{"formula": "CaMg8Pd4", "sg": "#12", "case": "substitutional zirconium impurity at the calcium site, 1 out of 4", "xc": "DFT (PBEsol)", "density of electronic states g(E) within roughly 0.4 eV on either side of the Fermi level [states/eV per atom]": 0.466}
{"formula": "CsVS2O8", "sg": "#147", "xc": "vdW-DF-cx", "maximum atom-resolved spin moment [μ_B]": 1.848}
{"formula": "Pd5AuAs", "sg": "#123", "case": "neutral arsenic-site vacancy, supercell of 28 atoms", "xc": "r2SCAN meta-GGA", "density of electronic states g(E) within roughly 0.4 eV on either side of the Fermi level [states/eV per atom]": 0.690}
{"formula": "ScZrN2(11-20) slab", "sg": "#166", "case": "11.2-Å-thick slab", "xc": "BEEF-vdW", "remark": "doubtful: it includes the strain energy of another functional's geometry", "surface energy [J/m^2]": 2.75}
{"formula": "ordered Cd0.5Hg0.25Zn0.25Te", "sg": "#6", "case": "neutral mercury-site vacancy, supercell of 32 atoms", "xc": "r2SCAN meta-GGA", "mean outward displacement of first-shell atoms from the defect site [Å]": -0.235, "displacement d_max of the most displaced host atom [Å]": 0.282}
{"formula": "Ta3WRu2(101) slab", "sg": "#123", "case": "9.0-Å-thick slab", "xc": "HSE06 hybrid DFT", "remark": "doubtful: it includes the strain energy of another functional's geometry", "surface energy [J/m^2]": 3.36}
{"formula": "Mg2Mo3O8", "sg": "#186", "xc": "DFT (PBEsol)", "remark": "doubtful: a label or description may not fit the structure that was computed", "density of electronic states g(E) within roughly 0.4 eV on either side of the Fermi level [states/eV per atom]": 0.076}
{"formula": "Pd3AuIn", "sg": "#63", "xc": "r2SCAN meta-GGA", "mean atomic volume [Å^3/atom]": 16.8}
{"formula": "chalcopyrite ZnSnP2", "sg": "I-42d", "case": "Br substituting for P, 1 in 16", "xc": "SG4", "remark": "doubtful: it includes the strain energy of another functional's geometry", "ΔE_sub [eV]": 1.07}
{"formula": "Ta3Ru4Al", "sg": "R-3m", "case": "Nb substituting for Ta (8-fold site), 1 in 12", "xc": "DFT (PBEsol)", "ΔE_sub [eV]": 0.21}
{"formula": "barium metaniobate(010) slab", "sg": "#12", "case": "7.8-Å-thick slab", "xc": "TASK", "ionisation energy [eV]": 6.25}
{"formula": "MgPb5SSe5", "sg": "#10", "case": "substitutional arsenic impurity at the selenium site (next to 6 Pb), 1 out of 10", "xc": "HLE16", "computed width of the largest electronic gap close to E_F [eV]": 1.242, "computed E_LUMO − E_HOMO [eV]": 0.000}
{"formula": "hexagonal Gd2O3", "sg": "P-3m1", "case": "Hf substituting for Gd, 1 in 12", "xc": "PBEsol+SOC", "remark": "doubtful", "M_tot per cell [μ_B]": 75.49, "maximum atom-resolved spin moment [μ_B]": 6.686, "max. abs. orbital moment on a single atom [μ_B]": 0.224}
{"formula": "Ti5P3", "sg": "#193", "case": "neutral interstitial phosphorus, in the phosphorus-rich limit, using a cell of 32 atoms", "xc": "HSE06 hybrid DFT", "remark": "doubtful: it includes the strain energy of another functional's geometry", "E_form [eV]": -1.86}
{"formula": "Ga", "sg": "Cmcm", "case": "(010) surface, 4.0 Å film", "xc": "r²SCAN+D3(BJ)", "surface energy [J/m^2]": 0.93, "lab value": "Ga (Cmce): mean surface energy = 0.77 J/m² (293 K)"}
{"formula": "Ca3SO5", "sg": "Imm2", "xc": "r2SCAN meta-GGA", "computed E_g [eV]": 2.33}
{"formula": "Ta3MnRu2", "case": "(110) film, ≈9 Å thick, Mn → V substitution at the outermost Mn sites", "xc": "HSE06 hybrid DFT", "density of electronic states g(E) within roughly 0.2 eV on either side of the Fermi level [states/eV per atom]": 0.501, "spin polarisation of the electronic states near the Fermi level [%]": -17.52, "maximum atom-resolved spin moment [μ_B]": 1.947}
{"formula": "calcium diantimonide", "sg": "#70", "xc": "r2SCAN meta-GGA", "remark": "doubtful", "density of electronic states g(E) within roughly 0.4 eV on either side of the Fermi level [states/eV per atom]": 0.279}
{"formula": "Zr3AlN", "case": "(110) film, about 10 Å thick, with Ga for the outermost Al", "xc": "HISS", "density of electronic states g(E) within roughly 0.2 eV on either side of the Fermi level [states/eV per atom]": 0.504}
{"formula": "Ti2PS2", "sg": "#166", "case": "sheet, layer count 3", "xc": "optB88-vdW", "computed E_g [eV]": 0.00}
{"formula": "Zr3NbC2N2(11-20) slab", "sg": "#166", "case": "8.1-Å-thick slab", "xc": "DFT (PBEsol)", "density of electronic states g(E) within roughly 0.2 eV on either side of the Fermi level [states/eV per atom]": 0.370}
{"formula": "Ti2NbGe6", "sg": "#21", "xc": "DFT (PBEsol)", "remark": "without LO-TO splitting", "highest phonon wavenumber at q = 0 (without LO–TO splitting) [cm^-1]": 285}
{"formula": "CuZn2AlTe4", "sg": "#121", "case": "substitutional tin impurity at the aluminum site, 1 out of 5", "xc": "r2SCAN meta-GGA", "ΔE_sub [eV]": 1.71}
{"formula": "disilver selenide", "sg": "#62", "xc": "DFT-LDA", "remark": "doubtful: it includes the strain energy of another functional's geometry", "formation enthalpy [eV/atom]": -0.02, "lab value": "Ag2Se (P212121): formation enthalpy = -42.72 kJ/mol (powder, 298.15 K, EMF of solid-state galvanic cells)"}
{"formula": "CrAl3", "sg": "#139", "xc": "vdW-DF", "density of electronic states g(E) within roughly 0.4 eV on either side of the Fermi level [states/eV per atom]": 0.415, "maximum atom-resolved spin moment [μ_B]": 2.235}
{"formula": "ScAl3Ir2CoNi", "sg": "Cm", "xc": "PBEsol+DMFT", "largest lasting magnetic moment of any d shell in the paramagnetic regime [μ_B]": 0.292, "maximum short-time (τ = 0) d-shell moment [μ_B]": 1.405, "quasiparticle mass renormalization": 1.292}
{"formula": "Co7Cu", "sg": "#44", "xc": "MACE-MPA-0 (machine-learned potential)", "mean atomic volume [Å^3/atom]": 11.0}
{"formula": "ordered Al0.75Ga0.25SF", "sg": "#156", "xc": "rVV10", "elastic constant C33 [GPa]": 37.33, "elastic constant C44 [GPa]": 11.15, "ω_max(Γ) of the simulation cell [cm^-1]": 777.7, "enthalpy of mixing ΔH_mix from the P3m1 end members GaSF and AlSF [meV atom⁻¹]": 0.715, "isotropic Poisson ratio (VRH)": 0.275}
{"formula": "SrTa4O11", "sg": "#182", "case": "substitutional hafnium impurity at the tantalum site (site 2 of 2), 1 out of 8", "xc": "r²SCAN+D3(BJ)-ATM", "ΔE_sub [eV]": 1.03}
{"formula": "Ta3Nb2Ge", "sg": "Cmmm", "xc": "rev-vdW-DF2", "remark": "doubtful: it includes the strain energy of another functional's geometry", "formation enthalpy [eV/atom]": -0.11}
{"formula": "delta-Pd2Al3", "xc": "r²SCAN+SOC", "density of electronic states g(E) within roughly 0.4 eV on either side of the Fermi level [states/eV per atom]": 0.221}
{"formula": "Pb2SnSe3(010) slab", "sg": "#65", "case": "9.1-Å-thick slab", "xc": "WC", "EA [eV]": 3.87}